First-principles data

Calculations on sodium zinc antimonide (space group P4/nmm) (temperature: 300) with Boltzmann equation in PET-MAD (on a structure that the potential relaxed and DFT didn't) yield an average lattice thermal conductivity at 300 K from the Boltzmann transport equation with a machine-learned potential of 1.50 W/m·K, a lattice thermal conductivity (LTC) along the highest-LTC direction, MLFF-based BTE, 300 K of 1.70 W/m·K, a lattice thermal conductivity along the least conductive direction at 300 K (BTE, machine-learned potential) of 1.00 W/m·K, a max/min LTC anisotropy at 300 K (MLIP-BTE) of 1.68, a direction-averaged LTC in the isotopically pure limit at 300 K (MLP-based phonon BTE) of 1.50 W/m·K and an average phonon linewidth-to-frequency ratio at 300 K from the Boltzmann transport equation with a machine-learned interatomic potential of 4.3 %. Measurements on NaZnSb (P4/nmm) find a thermal conductivity of 1.5 W/(m K) (polycrystal, 100% dense, 295 K, less the electrons' part, total less Wiedemann-Franz part).
With Boltzmann equation in PET-MAD (on a structure that the potential relaxed and DFT didn't), we obtain for NaLiSe (space group P4/nmm) (temperature: 300) an average lattice thermal conductivity at 300 K from the Boltzmann transport equation with a machine-learned potential of 2.90 W/m·K, a lattice thermal conductivity (LTC) along the highest-LTC direction, MLFF-based BTE, 300 K of 3.20 W/m·K, a lattice thermal conductivity along the least conductive direction at 300 K (BTE, machine-learned potential) of 2.30 W/m·K, a max/min LTC anisotropy at 300 K (MLIP-BTE) of 1.38, a direction-averaged LTC in the isotopically pure limit at 300 K (MLP-based phonon BTE) of 3.00 W/m·K and an average phonon linewidth-to-frequency ratio at 300 K from the Boltzmann transport equation with a machine-learned interatomic potential of 3.0 %.